Computed values

stannite Cu2HgSiTe4 (space group I-42m) was studied in MACE-MPA-0+D3(BJ) (machine-learned potential), where its atomic volume equals 27.7 A^3/atom.

Within PET-MAD-S 1.6+D3(BJ) (machine-learned potential), titania (TiO2) (space group P6_222, no. 180) (+3% shear strain between [1-100] and [11-20]) is found to have a strain energy per atom of 0.913 meV atom⁻¹ and a shear stress σ_s of 0.502 GPa.

Mn2CoNi (space group P2/m, no. 10) (-1.2% biaxial strain in the (001) plane) was studied in SevenNet-0 (machine-learned potential), where its strain energy per atom equals 3.155 meV atom⁻¹ and its mean in-plane stress (negative in compression) equals -4.146 GPa.

Pb2HfSnO6 (space group P4/mmm, no. 123) was studied in DFT (LDA) (remark: doubtful: it includes the strain energy of another functional's geometry), where its heat of formation equals -2.30 eV per atom.

La4Y2O9 (space group R3) was studied in DFT-PBEsol, where its Θ_D (elastic) equals 336.4 K.

Within DFT-r2SCAN, HgSTe4 (space group Pmmn) (at 6 GPa) (remark: doubtful) is found to have a D(E) averaged from about 0.4 eV below to about 0.4 eV above E_F of 0.404 states/eV per atom.

Zn4S2SeTe (space group P3m1, no. 156) was studied in GW (G0W0 from PBE), where its calculated bandgap equals 0.97 eV.

Within DFT-r2SCAN, berlinite (AlPO4) (space group P3121) is found to have an atomic volume of 12.9 A^3/atom. As measured, it has a volume of 12.86 Å³/atom (diffraction).

Within rigid-ion Morse (force field), SnGeSi2O8 (space group Immm) is found to have a lowest zone-center optical phonon frequency (negative if imaginary) of -120.9 cm-1.

Within DFT (LDA), BaSrZr2O6 (space group Pmm2) (-2.4% uniaxial strain along [001]) (remark: doubtful) is found to have a directionally averaged hole effective mass (harmonic mean) of 1.208 mₑ.

PdRuFe4 (space group Cmme) (-1.2% biaxial strain in the (001) plane) was studied in DFT-PBE (remark: doubtful), where its strain energy per atom equals 4.343 meV atom⁻¹.

VTi3Si2Ge2 (space group Pm, no. 6) was studied in DFT-PBEsol, where its D(E) averaged from about 0.2 eV below to about 0.2 eV above E_F equals 0.526 states/eV per atom.

Within DFT-PBE, VPd15Ga2Al2 (space group P4/mmm, no. 123) is found to have a length of lattice vector a of 3.905 angstrom and a cell parameter along the c axis of 19.55 angstrom.

Within PET-OMat-S+D3(BJ) (machine-learned potential), W3MoSe6Te2 (space group Pmm2, no. 25) is found to have an arithmetic mean of the Voigt and Reuss shear moduli of 34.81 GPa, a Hill Young's modulus E_H of 86.06 GPa and a Poisson's ratio from the Hill-averaged bulk and shear moduli of 0.236.

Within PET-OMat-S (machine-learned potential), In2AlN2Sb (space group Pm) is found to have a heat of formation of -0.10 eV per atom.

Within MACE-MPA-0+D3(BJ) (machine-learned potential), WMoS2Se2 (space group P-6m2) is found to have an atomic volume of 19.2 A^3/atom.

TiV2NbO8 (space group C2/m, no. 12) (-0.5% biaxial strain in the (010) plane) was studied in DFT-PBE, where its length of lattice vector a equals 9.295 angstrom, its lattice constant b equals 5.938 angstrom, its cell parameter along the c axis equals 4.649 angstrom, its calculated density equals 4.797 g/cm³, its mean nearest-neighbor separation equals 1.962 angstrom and its smallest first-neighbour distance of vanadium equals 1.955 angstrom.

LiIrAl2 (space group Fm-3m, no. 225) was studied in SCAN, where its heat of formation equals -0.91 eV per atom.

Within DFT-r2SCAN, Mg4ZrSnO8 (space group P2/m) is found to have a m_e* of 0.48 mₑ.

RbCdSb (space group P4/nmm, no. 129) (on the lattice of KCdSb) was studied in PET-OMAD-S (machine-learned potential), where its bulk modulus B equals 31 GPa.

Within DFT-r2SCAN, TiW2NbSi4 (space group Pmm2, no. 25) is found to have an atomic volume of 14.9 A^3/atom.

PbCd5S2Se4 (space group Cm) (-1.5% uniaxial strain along [010]) was studied in DFT (LDA), where its m_e* equals 0.18 mₑ.

cuprous sulfide (Cu2S) (space group Pn-3m, no. 224) was studied in DFT-r2SCAN, where its calculated minimum vertical band gap equals 1.691 eV. In the lab, Cu2S (γ) shows a smallest direct gap of 1.7 eV (film, 300 K, transmission and reflection).

Within DFT-r2SCAN, ReO3-type tungsten(VI) oxide (+0.5% biaxial strain in the (001) plane) (remark: doubtful) is found to have a directionally averaged hole effective mass (harmonic mean) of 1.670 mₑ.